DFT results

## NiCoCu$_4$Al$_6$ intermetallic (space group P2/m, no. 10)
SevenNet-l3i5 (machine-learned potential) results
lowest optical phonon at the zone centre (negative if imaginary): -47.74 cm⁻¹

## cadmium manganese zinc selenide (CdMn$_2$ZnSe$_4$) (space group Pm, no. 6), +3% (100) biaxial strain
PBE results
magnetic moment: 0.0 μB/atom

## Hf3TiO8 (space group C222)
PBE results
longest distance from Ti to its first shell of neighbours: 2.045 Å

## titanium niobium silicide (TiNbSi$_2$) (space group Immm, no. 71)
LAK results
density of states within about 0.2 eV of the Fermi level: 0.414 states/eV per atom
mean Fermi velocity: 6.025 10⁵ m/s

## TiSi (space group Cmmm), +4.5% biaxial strain in the (001) plane
r2SCAN results
remark: without LO-TO splitting
highest zone-center phonon: 351 cm-1

## cesium yttrium silver chloride (Cs$_2$YAgCl$_6$) (space group I4/mmm, no. 139)
PBE results
computed band gap: 3.9 eV

## aluminum molybdenum nitride (AlMoN$_2$) (space group P-3m1, no. 164)
revPBE results
lowest optical phonon at the zone centre (negative if imaginary): 217.2 cm⁻¹

## K2PdCl4 (space group P4/mmm), +0.75% biaxial strain in the (001) plane
SCAN results
energy relative to the unstrained cell: 0.164 meV/atom
mean in-plane stress, positive in tension: 0.244 GPa

## MoW$_3$S$_2$Se$_6$ (space group P3m1, no. 156)
rev-vdW-DF2 results
volume: 20 Å³/atom

## hexagonal close-packed ruthenium, under +3.38% shear between [0001] and [1-100]
EAM (force field) results
lowest optical phonon at the zone centre (negative if imaginary): 152.8 cm⁻¹

## gold manganese silicide (AuMnSi) (space group F-43m, no. 216)
SevenNet-l3i5 (machine-learned potential) results
formation energy: 0.1 eV/atom

## Sn$_3$GeO$_8$ (space group C2/m, no. 12), ε_[010] = -0.8%, uniaxial
PBEsol results
electron effective mass: 0.19 m_e

## WC-type TaC (space group P-6m2)
revPBE results
density of states within about 0.2 eV of the Fermi level: 0.846 states/eV per atom
mean Fermi velocity: 3.603 10⁵ m/s
shear modulus (Hill average): 135.2 GPa
Young's modulus (Hill average): 351.0 GPa
energy relative to the rocksalt structure: 418.7 meV/atom
experiment: TaC (B1, Fm-3m): shear modulus = 220 GPa (300 K); TaC (Fm-3m): Young's modulus = 560 GPa

## cadmium mercury zinc sulfide (CdHgZn$_2$S$_4$) (space group Cm, no. 8), -1.2% (010) biaxial strain
r2SCAN results
lattice constant a: 14.72 Å
lattice constant b: 4.019 Å
lattice constant c: 6.782 Å
density: 5.332 g/cm³
mean distance to the nearest neighbour: 2.374 Å
shortest distance from Hg to its first shell of neighbours: 2.505 Å

## AlB2-type niobium diboride
optB86b-vdW results
lowest optical phonon at the zone centre (negative if imaginary): 420.4 cm⁻¹

## CuSr$_2$O$_2$I$_2$, nanosheet
PBEsol results
work function: 6.3 eV

## ilmenite-type lithium tantalate
PBE results
lowest optical phonon at the zone centre (negative if imaginary): 111.0 cm⁻¹
mean electronic relative permittivity: 4.124
long-wavelength refractive index (mean over directions): 2.031
birefringence (extraordinary less ordinary index): -0.364
experiment: LiTaO3 (R3c): electronic permittivity = 4.5 (single crystal, in the basal plane, 300 K, infrared reflectivity fit), refractive index = 2.18 (at 633 nm, zero field), size of the birefringence = 0.002 (at 632.8 nm)

## ZrGe$_2$SiO$_8$ (space group Cmm2, no. 35)
rigid-ion Morse (force field) results
volume: 10 Å³/atom

## lithium lanthanum zinc germanide (LiLaZn$_4$Ge$_4$) (space group P4mm, no. 99), ε_[110] = +3%, uniaxial
PBEsol results
mean transverse strain: -0.901 %

## hafnium silicate (space group C222$_1$, no. 20), in the GeSiO$_4$ lattice
PBEsol results
hole mass (harmonic mean over directions): 2.916 m_e

## strontium telluride (SrTe$_2$) (space group Pa-3, no. 205)
PBE results
computed smallest direct gap: 1.697 eV

## B2NP (space group P-6m2)
GFN1-xTB (tight binding) results
remark: doubtful: it relaxed to a cell whose proportions differ from the given one's by over 8%
shear modulus (Hill average): 18.12 GPa
Young's modulus (Hill average): 51.48 GPa
elastic constant C11: 402.6 GPa
elastic constant C12: 392.1 GPa
elastic constant C13: 12.01 GPa
elastic constant C33: 30.66 GPa

## NbMo2 (space group P-3m1), +1.2% biaxial strain in the (0001) plane
PET-OMAD-S (machine-learned potential) results
remark: without LO-TO splitting
highest zone-center phonon: 220 cm-1

## Na2CoGeO4 (space group Pmn21), spins alternating (001) planes
WC results
volume: 13 Å³/atom
experiment: Na2CoGeO4 (Pc): volume = 13.38 Å³/atom (diffraction)

## CeOS, nanosheet
PBEsol results
remark: doubtful: the smearing may have much effect on the result
electron affinity: 6.0 eV

## marcasite-type ruthenium ditelluride, uniaxial strain ∥ [100]: +3.6%, transverse dimensions constant
WC results
remark: doubtful: the gap is so narrow that the bands may be crossed or inverted
computed band gap: 0.1 eV
experiment: unstrained RuTe2 (phase not stated): band gap = 0.25 eV

## Ba-122 (Ba122), +2% (001) biaxial strain
PBEsol results
lattice constant a: 3.987 Å
lattice constant c: 12.01 Å
density: 6.938 g/cm³
mean distance to the nearest neighbour: 2.516 Å
shortest distance from As to its first shell of neighbours: 2.302 Å
longest distance from As to its first shell of neighbours: 2.302 Å
experiment: unstrained BaFe2As2 (ThCr2Si2 type, I4/mmm): a = 3.962, c = 13.017 Å (298 K)

## CrOBr, sheet, on the lattice of CrOCl
r2SCAN results
hole mass (harmonic mean over directions): 0.843 m_e
largest spin moment on one atom: 2.442 μB

## Al$_2$ZnP$_2$I$_2$ (space group C2, no. 5), +2% biaxial strain in (001), no Poisson relaxation
PBE results
mean distance to the nearest neighbour: 2.449 Å
shortest distance from P to its first shell of neighbours: 2.317 Å
longest distance from P to its first shell of neighbours: 2.339 Å

## KHgAs3O6 (space group R3)
HSE06@PBE results
computed smallest direct gap: 3.001 eV

## Mo3ReS8 (space group No. 25)
optB86b-vdW results
density of states within about 0.4 eV of the Fermi level: 0.241 states/eV per atom

## Sc2InAlO6 (space group P-6m2), on the lattice of Sc2GaAlO6
HSE06 results
computed smallest direct gap: 4.809 eV